When CuSiO₃·H₂O (No. 148) is calculated with BLYP, the spin moment of copper is 0.59 μB. When paramelaconite (Cu₄O₃) (on the r2SCAN structure) is calculated with r2SCAN with its own U and V, the spin moment of copper is 0.72 μB. Experimentally, it has an ordered moment of 0.46 μB (for Cu, on Cu²⁺, the only magnetic site, by neutron diffraction, on a natural single crystal). We ran SCAN on CuHg(SeO₃)₂ (No. 14) and found that its spin moment of copper is 0.70 μB. When T′-Nd2CuO4 (I4/mmm) is calculated with HSE06+D3 (remark: 4f moments left out), the spin moment of copper is 0.65 μB. Measurements on Nd2CuO4 (I4/mmm) find an ordered moment of 0.46 μB (for Cu, 80 K, neutron powder diffraction). When Y-124 (Y124) is calculated with vdW-DF3-opt2, the spin moment of copper is 0.00 μB. When BaHo2CuO5 (Pnma) is calculated with PBE0 (remark: 4f moments left out), the spin moment of copper is 0.71 μB. We ran PBE+D3 on brown phase BaNd₂CuO₅ (remark: 4f moments left out) and found that its spin moment of copper is 0.55 μB. When LiCuVO4 (Imma) is calculated with r2SCAN+D4, the spin moment of copper is 0.67 μB. In the lab, it shows an ordered moment of 0.31 μB (orthorhombically distorted inverse spinel, single crystal, for Cu, elastic neutron diffraction).